{"compound": "BaMg2AgGe", "space_group": "I4mm", "system": "Si replacing Ge (Si_Ge), 1 in 5", "method": "DFT-r2SCAN", "density of states within about 0.4 eV of the Fermi energy [states/eV per atom]": 0.418}
{"compound": "BeZnGe2As4", "space_group": "I-4", "method": "PET-MAD-S 1.6 (machine-learned potential)", "B0 [GPa]": 68}
{"compound": "half-Heusler TiPdGe", "method": "DFT-HSE06", "calculated widest gap in the density of states around EF [eV]": 0.974, "calculated energy gap between occupied and unoccupied states [eV]": 0.974}
{"compound": "TiS3", "space_group": "P21/m", "system": "Mo replacing Ti (Mo_Ti), 1 in 8", "lab value": "undoped TiS3 (P21/m): band gap = 1.0 eV", "method": "HSE06+D3(BJ)", "calculated widest gap in the density of states around EF [eV]": 0.858, "calculated energy gap between occupied and unoccupied states [eV]": 0.858}
{"compound": "ZrAu3", "space_group": "Pmmn", "method": "DFT-HSE06", "calculated E_gap [eV]": 0.0}
{"compound": "AgSi2P3", "space_group": "Cm", "method": "SevenNet-l3i5 (machine-learned potential)", "arithmetic mean of the Voigt and Reuss shear moduli [GPa]": 25.67, "Young's modulus (Voigt–Reuss–Hill average) [GPa]": 68.60, "polycrystalline Poisson's ratio ν (Hill average)": 0.336, "longitudinal wave velocity of the polycrystalline aggregate [km s⁻¹]": 5.319, "polycrystalline transverse sound velocity [km s⁻¹]": 2.643, "Debye temperature from elastic constants [K]": 328.9}
{"compound": "(11-20) ordered Mg0.2Cd0.8Se0.4Te0.6 surface", "space_group": "R3m", "system": "8.9 Å film", "method": "BEEF-vdW", "remark": "doubtful: it includes the strain energy of another functional's geometry", "specific surface energy [J/m²]": 0.3}
{"compound": "NbW4S10", "space_group": "Cm", "system": "neutral vacancy on the S sublattice (V_S) (site 3 of 10), 30-atom cell", "method": "r2SCAN+D3(BJ)", "average displacement of first-nearest-neighbor atoms away from the defect site [Å]": -0.019, "largest displacement of a host atom [Å]": 0.123}
{"compound": "ordered Rb0.5K0.5SbS2", "space_group": "C2", "method": "MACE-MPA-0 (machine-learned potential)", "formation energy [eV per atom]": -0.7}
{"compound": "RhPt2Bi4", "system": "(001) film, about 12 Å thick (on the ordered crystal's own axes), with As for the outermost Bi", "method": "DFT-HSE06", "vacuum work function [eV]": 4.9}
{"compound": "ordered HfTa3Si0.5Ge1.5", "space_group": "C2", "method": "r2SCAN-L", "remark": "doubtful: it includes the strain energy of another functional's geometry", "ΔE_mix vs. Fmm2 HfTa3Si2 and Fmm2 HfTa3Ge2 [meV/atom]": 0.522}
{"compound": "ordered W0.5Mo1.5N", "space_group": "P-4m2", "method": "r2SCAN+SOC", "density of states within about 0.4 eV of the Fermi energy [states/eV per atom]": 0.614}
{"compound": "MnWN2", "space_group": "P63/mmc", "method": "DFT-PBEsol", "density of states within about 0.4 eV of the Fermi energy [states/eV per atom]": 0.432, "spin polarization P close to the Fermi level [%]": -6.15, "max. atomic spin moment ms [μB]": 2.225}
{"compound": "ordered Hf0.75Zr0.25S1.75Se0.25", "space_group": "Pm", "system": "neutral vacancy on the S sublattice (V_S) (site 1 of 7), 24-atom cell", "method": "DD-RSH-CAM", "max. atomic spin moment ms [μB]": 0.031}
{"compound": "Mg3MnO4", "space_group": "I4/mmm", "system": "(100) surface, 8.5 Å film", "method": "BEEF-vdW", "remark": "not the ground state", "net magnetic moment μ [μB/atom]": 0.6}
{"compound": "Ta5Nb", "space_group": "R-3m", "method": "DFT-HSE06", "formation energy [eV per atom]": 0.1}
{"compound": "Pd2Sb", "space_group": "Cc", "system": "As replacing Sb (As_Sb) (9-fold site), 1 in 12", "method": "DFT-r2SCAN", "lattice parameter a [Å]": 3.456, "cell parameter along the b axis [Å]": 17.45, "lattice parameter c [Å]": 6.935, "average distance from the dopant site to its 9 nearest neighbors [Å]": 2.663, "ΔV/V (per-atom volumes) [%]": -0.908}
{"compound": "ordered HfSSe0.5Te0.5", "space_group": "P1", "system": "neutral vacancy on the Se sublattice (V_Se) (site 2 of 2), 24-atom cell", "method": "HSE12", "density of states within about 0.4 eV of the Fermi energy [states/eV per atom]": 0.218}
{"compound": "NbMoSi2C4", "space_group": "P3m1", "system": "Sb replacing Si (Sb_Si) (site 1 of 2), 1 in 8", "method": "DFT (LDA)", "remark": "doubtful: it includes the strain energy of another functional's geometry", "substitution energy E_sub [eV]": 2.8}
{"compound": "MgYSc4Se8", "space_group": "R3m", "system": "neutral Mg-on-Se antisite (Mg_Se) (next to 1 Mg and 3 Sc), 28-atom cell", "method": "DFT-HSE06", "density of states within about 0.4 eV of the Fermi energy [states/eV per atom]": 0.490}
{"compound": "(001) HfTiN surface", "space_group": "C2/m", "system": "9.7 Å film", "method": "DFT-PBEsol", "density of states within about 0.2 eV of the Fermi energy [states/eV per atom]": 0.881}
{"compound": "(0001) Ta2W5 surface", "space_group": "R-3m", "system": "12.9 Å film", "method": "rMS-RPBEl", "remark": "doubtful: it includes the strain energy of another functional's geometry", "specific surface energy [J/m²]": 3.6}
{"compound": "Rh3Pt13", "space_group": "Amm2", "system": "neutral vacancy on the Pt sublattice (V_Pt) (site 2 of 7), 32-atom cell, Rh-rich", "method": "DFT-PBEsol", "defect formation energy [eV]": 1.2}
{"compound": "IrNiSi4", "space_group": "R-3m", "system": "Sb replacing Si (Sb_Si) (4-fold site), 1 in 16", "method": "rev-vdW-DF2", "remark": "doubtful: it includes the strain energy of another functional's geometry", "substitution energy E_sub [eV]": 1.6}